rev-vdW-DF2 predicts that B2O9S2 [C2] ((001)-plane biaxial strain: +1.5%, cell clamped out of plane) has an energy relative to the unstrained cell of 1.951 meV/atom and a mean in-plane stress, positive in tension of 2.574 GPa.
r2SCAN predicts that AuBiInNi3 [P-6m2] (lattice fixed to that of Ni3CuInBi) has a mean distance to the nearest neighbour of 2.507 Å and a mean distance from the Au site to its 11 nearest neighbours of 2.763 Å.
PET-OMat-S (machine-learned potential) gives CuMnSc4Se8 [R3m] an elastic constant C44 of 11.88 GPa, a Poisson's ratio (Hill average) of 0.383, a longitudinal speed of sound in a polycrystal of 4.161 km/s, a transverse speed of sound in a polycrystal of 1.810 km/s and an elastic Debye temperature of 210.7 K.
HSE06 predicts that HfNi6Ge6 [P6/mmm] (+0.75% biaxial strain in the (0001) plane) has a calculated band gap of 0.0 eV.
vdW-DF-C09 gives CoNi3Pt4Si4 [Pm] (remark: doubtful: it includes the strain energy of another functional's geometry) a formation energy of -0.6 eV per atom.
r2SCAN predicts that CdCl4Cu2 [I-42m] has a volume of 23 Å³ per atom.
revTPSS gives Al2CuInO5 [P3m1] (on the lattice of Sc2CuInO5) a density of states within about 0.2 eV of the Fermi level of 0.341 states/eV per atom and a largest spin moment on one atom of 0.132 μB.
optPBE-vdW predicts that Au2LaO4Sc [C2/m] has a formation energy of -2.4 eV per atom.
MACE-MPA-0 (machine-learned potential) gives Co4FeTi [F-43m] a lowest optical phonon at the zone centre (negative if imaginary) of 43.02 cm⁻¹.
optPBE-vdW gives Co2FeMnNi4 [Pmm2] (lattice fixed to that of MnFePd2Ni4) a density of states within about 0.2 eV of the Fermi level of 0.958 states/eV per atom, a spin polarisation near the Fermi level of -53.43 % and a largest spin moment on one atom of 3.426 μB.
PBEsol predicts that CoCu6 [R-3m] has a density of states within about 0.2 eV of the Fermi level of 0.487 states/eV per atom, a spin polarisation near the Fermi level of -34.50 % and a largest spin moment on one atom of 1.494 μB.
PBEsol+DMFT predicts that AgF6Rb2Ru [Fm-3m] has a largest lasting moment of a d shell in the paramagnet of 0.966 μB and a largest instantaneous moment of a d shell of 1.242 μB.
PET-MAD-S 1.6+D3(BJ) (machine-learned potential) gives C8H12 [C2/c] (at a pressure of 2 GPa) a volume of 7 Å³ per atom. Experimentally, C8H12 (C2/c) at ambient pressure has a volume of 7.89 Å³/atom (133 K, diffraction).
r2SCAN predicts that HfNi3P4PdTi2 [Pm] (at a pressure of 4 GPa) has a lattice constant a of 6.100 Å, a lattice constant b of 3.596 Å, a lattice constant c of 6.941 Å, a density of 7.423 g/cm³, a mean distance to the nearest neighbour of 2.323 Å and a shortest distance from Ni to its first shell of neighbours of 2.211 Å.
rev-vdW-DF2 gives Mo2S6Sn [P3m1] a formation energy of -0.7 eV per atom.
PBEsol gives ordered Cd0.375Mg0.625S0.5Se0.5 [P3m1] a hole mass (harmonic mean over directions) of 0.422 m_e.